Calculated properties

Formula, Symmetry, System, lab value, Functional, Remark, Result
Sn3S2Se4, P-3m1, P-3m1 order with 33% unlike pairs, -, r²SCAN+D3(BJ), -, mass density 5.399 g/cm³; ⟨dNN⟩ 2.655 Å; cell length a 3.771 Å; unit-cell parameter c 18.39 Å
Hf3Ta3Al6C10, P3m1, at 10 GPa, -, vdW-DF2, -, D(E) averaged from about 0.4 eV below to about 0.4 eV above EF 0.189 states/eV per atom
TaRh3, Pm-3m, on the lattice of TaCo3, -, r²SCAN, -, D(E) averaged from about 0.2 eV below to about 0.2 eV above EF 0.358 states/eV per atom; mean Fermi velocity ⟨vF⟩ 7.392 10⁵ m/s
SnGe4C, P3m1, -, -, PET-OMat-S (machine-learned potential), -, volume 21.8 Å³/atom
Na2Mg2CSe, Pmm2, -, -, PET-OMAD-S (machine-learned potential), -, volume 21.7 Å³/atom
TaWMo2Si8, I-4m2, -, -, GGA-PBEsol, -, D(E) averaged from about 0.4 eV below to about 0.4 eV above EF 0.244 states/eV per atom
anatase-type SnO2, I4_1/amd, -, -, rigid-ion Morse (force field), -, structural energy difference relative to the Fddd form -434.4 meV/atom
RbSr2V3O10, P4/mmm, -, -, PBE+U, -, volume 13.4 Å³/atom
Sc2F3Br3, R3, -, -, PBE+D3(BJ), without LO-TO splitting, maximum zone-center phonon frequency (no LO-TO splitting) 392 1/cm
Ti3Co3Ge2Si, P-6, -, -, GGA-PBE, -, ΔEf -0.61 eV atom⁻¹
PdWSe4, P2/m, -, -, rev-vdW-DF2, -, mass density 7.901 g/cm³; ⟨dNN⟩ 2.532 Å; cell length a 5.589 Å; lattice parameter b 3.507 Å; unit-cell parameter c 6.506 Å; conventional unit-cell parameter β 92.55 degrees
NdOBr, Cmme, +1.5% uniaxial strain along [100], -, GGA-PBEsol, -, maximum local spin moment 2.832 μ_B; strain energy 1.441 meV/atom; uniaxial normal stress (compression negative) 1.513 GPa
Co3Cd2C, P4332, -, -, GGA-PBE, -, volume 12.5 Å³/atom
ordered Mg0.5Zn0.5O, P3m1, -, -, SCAN, doubtful: it includes the strain energy of another functional's geometry, structural energy difference relative to the Pmmn form 0.33 meV/atom
rock-salt MgTe, -, "+2% uniaxial strain along [111], other dimensions held", unstrained MgTe (F-43m): band gap = 3.5 eV (quoted in the Experimental column of Table 1), HSE06@PBE, -, "calculated direct gap Eg,dir 3.020 eV"
Cs2Pt3S2Se2, Fmm2, +3% uniaxial strain along [100], -, SevenNet-l3i5 (machine-learned potential), -, strain energy 2.404 meV/atom; uniaxial normal stress (compression negative) 0.893 GPa